YCo3Ni2 (space group P6/mmm, No. 191), ↑↑↓ spin order; PBEsol+SOC; DOS near EF (about ±0.2 eV): 1.744 states/eV per atom; largest single-site spin moment (m_max): 0.311 Bohr magnetons; maximum absolute local orbital moment: 0.028 Bohr magnetons; relative energy vs. the run started with all spins parallel: 86.82 meV per Co atom
YInC3N6 (space group Cm, No. 8); DFT (PBEsol); me*: 1.49 m0
ordered MgBe2Se1.5Te1.5 (space group P3m1, No. 156), in the Cd2Be4Se3Te3 lattice; evGW@r²SCAN; calculated electronic band gap: 2.82 eV
CuS2C2O6F6 (space group P-1, No. 2), -1.5% uniaxial strain parallel to [010]; HLE16; largest single-site spin moment (m_max): 0.565 Bohr magnetons
Ag2CuIn3 (space group P3m1, No. 156); PET-MAD-S 1.6 (machine-learned potential) (remark: without LO-TO splitting); ω_max(Γ): 190 cm-1
BaAu2As2 (space group P21/m, No. 11); DFT (PBEsol); DOS near EF (about ±0.2 eV): 0.385 states/eV per atom
SbNi8CuSn2 (space group P3m1, No. 156); DFT (PBEsol); DOS near EF (about ±0.4 eV): 0.717 states/eV per atom
Ru3Ga (space group Pm-3m); revTPSS; volume: 13.7 Å3/atom
LaMgPO (space group R-3m, No. 166); B3LYP; calculated electronic band gap: 3.32 eV
C2H8N4O3 (space group P21/c, No. 14), under 2 GPa pressure; HSE06+D3(BJ); me*: 3.15 m0
foordite SnNb2O6; mBEEF; volume: 13.2 Å3/atom [expt.: volume = 12.87 Å³/atom (diffraction)]
PdGe2 (space group Cmce, No. 64); HISS; DOS near EF (about ±0.4 eV): 0.281 states/eV per atom